With r2SCAN, we obtain for monoclinic ordered Ge$_{0.25}$Si$_{0.75}$O$_2$ in P2/m, No. 10 a volume per atom of 8.2 Å³/atom. With r2SCAN, we obtain for a sheet of GeBiSbTe4 in R3m (1 layer) (remark: doubtful: it includes the strain energy of another functional's geometry) an enthalpy of formation of -0.13 eV per atom. With PBE, we obtain for a (0001)-oriented surface of sapphire (aluminum(III) oxide) (10.8 Å film) (remark: doubtful: it includes the strain energy of another functional's geometry) a surface energy per unit area of 1.64 J m-2. When Al2O3 (R-3c) is measured, the mean surface energy is 1 J/m² (from equilibrium with liquid nickel, sessile drop). Calculations on Sb2S3 in Pnma with PBE+D3 yield a volume per atom of 24.8 Å³/atom. Experiment gives Sb2S3 (Pnma) a volume of 24.16 Å³/atom (diffraction). Calculations on an isolated sheet of monoclinic PtSSe in C2/m, No. 12 (2 layers) with LDA yield an electron affinity of 5.02 eV. With PBEsol, we obtain for rhombohedral K$_4$PtPd in R-3m, No. 166 a Debye temperature from elastic constants of 141.1 K. Calculations on the orthorhombic ordered PdSi$_{0.5}$Ge$_{0.5}$(010) surface in Pmc2$_1$, No. 26 (6.2 Å film) with PBEsol yield a surface energy per unit area of 1.75 J m-2. Calculations on the (110) surface of TaC in F-43m (10.1 Å film) with r2SCAN yield a density of states within about 0.2 eV of the Fermi energy of 0.345 states/eV per atom. With SevenNet-0+D3(BJ) (machine-learned potential), we obtain for a neutral O vacancy (V$_{O}$) (next to 2 Ge) in triclinic SiGe$_3$N$_4$O$_2$ in P1, No. 1 (30-atom cell, from the pure elements) a formation energy of 3.81 eV. With PBE+D3(BJ), we obtain for a neutral S-on-Mo antisite in TiMoS2Se2 in P-6m2 (24-atom cell, from the pure elements) a formation energy of 4.40 eV. Calculations on B4N3P in Cm with GFN1-xTB (tight binding) yield a density of states within about 0.4 eV of the Fermi energy of 0.153 states/eV per atom. With rev-vdW-DF2, we obtain for orthorhombic SnGeSeTe in Pmc2$_1$, No. 26 a hole effective mass (harmonic mean over directions) of 0.269 m0. With r2SCAN, we obtain for the orthorhombic PtNi$_2$(001) surface in Immm, No. 71 (3.9 Å film) (remark: doubtful: it includes the strain energy of another functional's geometry) a surface energy per unit area of 2.14 J m-2. With rev-vdW-DF2, we obtain for C substituting for N (C$_{N}$) (next to 6 Ta) in hexagonal Ta$_2$W$_3$N$_5$ in P-6m2, No. 187 (20% C) a density of states within about 0.4 eV of the Fermi energy of 0.399 states/eV per atom. Calculations on BaSrPt2Sb6 in C2 with PBE yield a density of states within about 0.4 eV of the Fermi energy of 0.457 states/eV per atom. With WC, we obtain for the hexagonal hafnium(III) nitride(10-10) surface in P6$_3$/mmc, No. 194 (8.1 Å film) a density of states within about 0.2 eV of the Fermi energy of 0.341 states/eV per atom. Calculations on delta3-molybdenum mononitride with PBEsol yield a unit-cell parameter a of 5.682 Å and a c of 5.631 Å. Experimentally, it has a = 5.725, c = 5.608 Å (hexagonal, superstructure cell with doubled axes). With PBE, we obtain for the face-centered cubic copper(110) surface (3.9 Å film) a density of states within about 0.2 eV of the Fermi energy of 0.336 states/eV per atom. Calculations on Sn substituting for Al (Sn$_{Al}$) in rhombohedral GaAlPAs in R3m, No. 160 (1 in 7) with r2SCAN yield a substitution energy E$_{sub}$ of 2.36 eV. Calculations on a neutral Ni-on-Fe antisite in Fe2CoPdNi4 in Pmmm (32-atom cell, from the pure elements) with PBEsol yield a formation energy of 0.40 eV. Calculations on orthorhombic Sn$_2$GeSi$_{21}$ in Cmm2, No. 35 with PBE yield an enthalpy of formation of 0.14 eV per atom. With PBEsol, we obtain for antiperovskite Sr$_3$PbO a volume per atom of 26.9 Å³/atom. When it is measured, the volume is 27.32 Å³/atom (diffraction). Calculations on the chalcopyrite cadmium germanium diarsenide(110) surface in I-42d, No. 122 (4.2 Å film) with HSE06+D3(BJ) yield an electron affinity of 4.17 eV. Calculations on monoclinic WMoSeTe$_3$ in Pm, No. 6 with LDA (remark: doubtful: it includes the strain energy of another functional's geometry) yield an enthalpy of formation of -0.30 eV per atom.